Simulation summary

According to DFT-HSE06, the Ca_Hf-C_O associate in m-hafnium(IV) oxide (remark: the host may rearrange around Ca_Hf(0)) has a binding energy (positive if they attract) (between neutral defects) of 5.11 eV. At the DFT-r2SCAN level, monoclinic lanthanum monosilicate shows a volume of 15 Å³/atom. At the DFT-r2SCAN level, UNiGa (P-62m) shows a volume of 17 Å³/atom. When UNiGa (P-62m) is measured, the volume is 17.32 Å³/atom (diffraction). At the DFT-r2SCAN level, the (101) surface of GeS2 (I-42d) (ending in half a plane of S over S and Ge, from the bulk band edges) shows an ionization potential of 6.7 eV. At the DFT-r2SCAN level, a (213̄0)-oriented surface of hexagonal VS (vanadium(II) sulfide) (P6₃/mmc) (S termination above 2 V, S and S) shows a moment within spheres of topmost atoms (V) of 2.13 μB. At the DFT-r2SCAN level, the neutral V_Cu defect in triclinic MnCu₆La₄S₁₀ (P1̄) (2i site at (0.28, 0.7, 0.15), Cu-rich conditions) shows a unrelaxed formation energy of 0.57 eV. At the DD-RSH-CAM level, the Bi_Ga defect in zincblende gallium monoarsenide (F4̄3m) (remark: further charges may be stable) shows a transition level above valence band (+2/+1) of 0.45 eV, a transition level below conduction band (+2/+1) of 1.07 eV, a transition level above valence band (+1/0) of 0.91 eV and a transition level below conduction band (+1/0) of 0.61 eV. According to r2SCAN+U, the (101) surface of CaFe2O4 (Pnma) (ending in O (out of FeO) over O, Fe (out of FeO) and Ca) has a calculated gap at face of 0.54 eV. According to DFT-HSE06, the P_Si defect in zincblende SiGe (ordered arrangement of the alloy atoms) (remark: P_Si(+1) can rearrange into a lower defect) has a net spin moment (charge +1) of 0 μB. At the DFT-r2SCAN level, hexagonal Ba(ClO₄)₂·3H₂O(0001) (P6₃/m) (O₃H₆ termination above O and, on the other side, O termination above 3 O) shows a mean surface energy of 0.19 J/m², a filled surface states above valence top of 0.32 eV and a mean tensile surface stress averaged over directions of 0.4 N/m. At the DFT-r2SCAN level, orthorhombic Nb₄Ti(113) (Fmmm) (Nb termination above Nb and Ti) shows a moment within spheres of topmost atoms (Ti) of 0.92 μB. According to DD-RSH-CAM, the Hg_Cd defect in orthorhombic CdHgS₂ (Pmn2₁) has a transition level above valence band (+2/0) of 0.21 eV and a transition level below conduction band (+2/0) of 1.39 eV. According to r2SCAN+rVV10, monoclinic C₁₆H₆O₈Zn₂(101̄) (C2/c) (O termination above CO and H, from the bulk band edges) has an electron affinity of 5.1 eV. According to r2SCAN+rVV10, monoclinic PbTl₂GeS₄(302̄) (P2₁/c) (S (out of TlPbGeS₃) termination above a half layer of TlS, Tl₀.₅Pb₀.₅Ge₀.₅S₀.₅ (out of TlPbGeS₃), Tl₀.₅Pb₀.₅Ge₀.₅S₂.₅ (out of TlPbGeS₃), a half layer of TlS, TlS, TlPbGeS₂ (out of TlPbGeS₃) and TlPbGeS₃, from the bulk band edges) has an electron affinity of 3.5 eV. According to r2SCAN with HSE06 band edges, Pb vacancy in Pb3GeO5 (P21) (site 2a at 0.01 0 0.02) (remark: further charges may be stable) has a unpaired electrons (charge +2) of 0.00, a unpaired electrons (charge -1) of 1 and a unpaired electrons (charge -2) of 0.00. According to DFT-r2SCAN, a (112)-oriented surface of schiavinatoite (NbBO₄) (O termination above O and NbB) has a tensile surface stress averaged over directions of 2.7 N/m.